Compound; Symmetry; Case; Theory; Remark; Result; experimental value
B2NP; P3m1; -; DFT-PBE; -; "harmonic average of the effective mass of holes over crystal directions 0.320 m0; Voigt–Reuss–Hill shear modulus 185.3 GPa; VRH Young's modulus 431.4 GPa; stiffness matrix element C11 444.1 GPa; stiffness matrix element C12 94.30 GPa"; -
Fe2NiRu; P4/mmm, tetragonal; under an applied pressure of 10 GPa; DFT (LDA); -; net magnetic moment μ 1.18 μ_B/atom; -
F6K2NaSc; P4/mmm, tetragonal; P4/mmm atomic arrangement with 67% mixed pairs; AM05; -; energy relative to the ordered Fm-3m structure 56.36 meV atom⁻¹; -
Li8SnO6 (octalithium stannate); P63cm, hexagonal; -; MACE-MPA-0+D3(BJ) (machine-learned potential); without LO-TO splitting; ω_max(Γ) 656 cm^-1; -
AlGa5N6; Cm, monoclinic; (001) plane strained biaxially by +3%; PET-OMAD-S+D3(BJ) (machine-learned potential); -; "E_strained − E_unstrained 20.37 meV atom⁻¹; mean in-plane stress (negative in compression) 9.506 GPa"; -
Cd5S2SeTe2; R3m, rhombohedral; ε_[0001] = -2.25%, uniaxial; DFT (LDA); doubtful: the gap is so narrow that the bands may be crossed or inverted; calculated min. direct gap 0.089 eV; -
R8 silicon; -; (0001) plane strained biaxially by +1%; SCC-DFTB (tight binding); -; lowest Γ-point phonon frequency excluding acoustic modes (imaginary reported as negative) 137.2 cm^-1; -
AuCoIn; P63/mmc, hexagonal; -; DFT-PBEsol; -; "density of states within about 0.2 eV of the Fermi energy 0.961 states/eV per atom; spin polarization near the Fermi level -45.55 %; maximum site-projected spin moment 0.728 μ_B"; -
TiWCN; R3m; -; PET-OMat-S (machine-learned potential); -; "stiffness matrix element C44 136.3 GPa; Voigt-Reuss-Hill Poisson ratio ν_VRH 0.300; longitudinal sound velocity vl (polycrystalline) 6.705 km/s; shear sound speed (polycrystalline) 3.583 km/s; Debye temperature (elastic) 549.5 K"; -
O9Pb3Sn2Zr; Cmmm, orthorhombic; -; DFT-r2SCAN; -; electron effective mass 0.33 m0; -
Al3As2P; Imm2, orthorhombic; -; revPBE+D3(BJ); -; lowest Γ-point phonon frequency excluding acoustic modes (imaginary reported as negative) 93.77 cm^-1; -
HfN4TiZr2; P2/m, monoclinic; +3.6% biaxial strain parallel to (001), zero out-of-plane strain; PET-OMAD-S (machine-learned potential); -; "E_strained − E_unstrained 46.65 meV atom⁻¹; mean in-plane stress (negative in compression) 17.38 GPa"; -
Co5Cu; P-62m, hexagonal; ε_[1-100] = +3.6%, uniaxial; DFT-PBEsol; -; volume per atom 10.6 A^3/atom; -
AgF10Mn3; Fddd, orthorhombic; -; DFT-r2SCAN; -; calculated k-mesh bandgap (can be wider than the actual bandgap, values under 0.1 eV given as 0) 0.43 eV; -
Ga2La; P6/mmm, hexagonal; -; MS2; -; volume per atom 23.4 A^3/atom; volume 23.72 Å³/atom (293 K, diffraction)
Cd3Ge2N6Si; C2/m, monoclinic; -; DFT (LDA); doubtful; harmonic average of the effective mass of holes over crystal directions 0.613 m0; -